[PET-OMAD-S+D3(BJ) (machine-learned potential)] sodium carbonate (space group C2/m): volume = 11.0 Å³ per atom; vs measured: volume = 11.39 Å³/atom (110 K, diffraction)
[MACE-MPA-0 (machine-learned potential)] AlGaIn2Sb4 (space group P-4m2): volume = 32.8 Å³ per atom
[PBE+D3(BJ)] ClMg2P (space group R3m): shear modulus (Hill average) = 10.76 GPa, Young's modulus (Hill average) = 29.20 GPa, elastic constant C11 = 73.10 GPa, elastic constant C12 = 44.34 GPa, elastic constant C13 = 19.53 GPa
[GGA-PBEsol] Sc3C2I (space group P-3m1): lowest optical phonon at the zone centre (negative if imaginary) = 72.34 cm⁻¹
[SevenNet-l3i5 (machine-learned potential)] Mg2N2Sr (space group P4mm), -1.5% uniaxial strain along [100]: energy relative to the unstrained cell = 1.679 meV/atom, uniaxial stress, positive in tension = -2.143 GPa
[r²SCAN] KLaTiO4 (space group P4/nmm), -1.6% biaxial strain in the (001) plane: electron effective mass = 0.88 electron masses
[MEAM (force field)] D022 VNi3 (space group I4/mmm), +1% uniaxial strain along [001], other dimensions held: energy relative to the unstrained cell = 1.256 meV/atom, uniaxial stress, positive in tension = 3.374 GPa
[GGA-PBEsol] CuAu-ordered Ga0.5Al0.5As (space group P-4m2): hole mass (harmonic mean over directions) = 0.156 m_e, shear modulus (Hill average) = 41.16 GPa, Young's modulus (Hill average) = 103.5 GPa, Poisson's ratio (Hill average) = 0.257, Vickers hardness (empirical estimate) = 6.215 GPa
[GGA-PBE] N2NbZr (space group P4/mmm), -2.4% biaxial strain in the (110) plane (remark: without LO-TO splitting): highest zone-center phonon = 587 cm⁻¹
[r²SCAN] CoMnSbO6 (space group P42nm): magnetic moment = 0.78 μB per atom
[SevenNet-0 (machine-learned potential)] Ti5Cr2N7 (space group C2/m), C2/m order with 38% unlike pairs: lowest optical phonon at the zone centre (negative if imaginary) = 82.29 cm⁻¹
[GGA-PBE] CoCu5Ni4 (space group P-6m2), at 20 GPa: magnetic moment = 0.16 μB per atom
[PBE+D3] 1T-SnSe2 (space group P-3m1), +1% uniaxial strain along [11-20]: calculated smallest direct gap = 0.609 eV; vs measured: unstrained SnSe2 (CdI2 type, P-3m1): smallest direct gap = 1.62 eV (single crystal, 300 K, forbidden direct transitions, optical absorption edge)
[GFN1-xTB (tight binding)] Ga4Al2PAs5 (space group Cm), +3% biaxial strain in the (100) plane: volume = 24.0 Å³ per atom
[r²SCAN+D4] gallium phosphide: volume = 20.0 Å³ per atom; vs measured: volume = 20.24 Å³/atom (diffraction)
[SevenNet-0 (machine-learned potential)] ordered CoGe0.5Si0.5 (space group P21), +1% biaxial strain in the (001) plane: energy relative to the unstrained cell = 1.654 meV/atom, mean in-plane stress, positive in tension = 2.213 GPa
[GGA-PBE] B2 cobalt aluminide (space group Pm-3m): density of states within about 0.2 eV of the Fermi level = 0.447 states/eV per atom, mean Fermi velocity = 3.042 10⁵ m/s
[GGA-PBE] C2MoTi (space group P3m1), on the lattice of MoSiC2: density of states within about 0.2 eV of the Fermi level = 0.510 states/eV per atom
[PBE+D3(BJ)] AlAsO4 (space group P3221): formation energy = -1.85 eV per atom; vs measured: formation enthalpy = -2.4721 eV/atom (298.15 K)
[LDA] HfSi4Ti2W (space group Pm), +3% biaxial strain in the (001) plane: calculated band gap = 0.00 eV
[GGA-PBEsol] Al2GaN4Sc (space group P3m1): volume = 11.6 Å³ per atom
[PET-MAD-S 1.6+D3(BJ) (machine-learned potential)] BiSb3SeTe5 (space group Cm): formation energy = -0.22 eV per atom
[vdW-DF-C09] CuRuTi2 (space group P4/mmm) (remark: doubtful: it includes the strain energy of another functional's geometry): formation energy = -0.41 eV per atom
[GGA-PBE] C2SiTi (space group Cm), -1.2% biaxial strain in the (001) plane: volume = 11.7 Å³ per atom
[LDA] beta-MgCl2 (space group P-3m1), +1.5% biaxial strain in the (0001) plane: electron effective mass = 0.35 electron masses
[MACE-MPA-0 (machine-learned potential)] GeHfO3 (space group Amm2): volume = 14.2 Å³ per atom
[GGA-PBE] Ruddlesden–Popper Li2Nb2O7Sr (space group I4/mmm), +1.5% uniaxial strain along [001]: volume = 12.2 Å³ per atom; vs measured: unstrained Li2Nb2O7Sr (I4/mmm): volume = 11.76 Å³/atom (diffraction)
[GFN1-xTB (tight binding)] InGaN2 (space group P3m1), +1.5% biaxial strain in the (10-10) plane: energy relative to the unstrained cell = 3.289 meV/atom, mean in-plane stress, positive in tension = 2.321 GPa
[GGA-PBE] AgCo (space group R-3m), on the lattice of RhCo: density of states within about 0.2 eV of the Fermi level = 1.078 states/eV per atom, mean Fermi velocity = 3.301 10⁵ m/s, spin polarisation near the Fermi level = -73.83 %, largest spin moment on one atom = 1.656 μB
[GGA-PBEsol] ordered Ge0.875Si0.125 (space group P3m1): formation energy = 0.02 eV per atom
[LDA] Al3Ga4Sb7 (space group R3m): hole mass (harmonic mean over directions) = 0.083 m_e
[GGA-PBE] MoTaTe4 (space group P-6m2), -2.4% biaxial strain in the (0001) plane: density of states within about 0.2 eV of the Fermi level = 0.633 states/eV per atom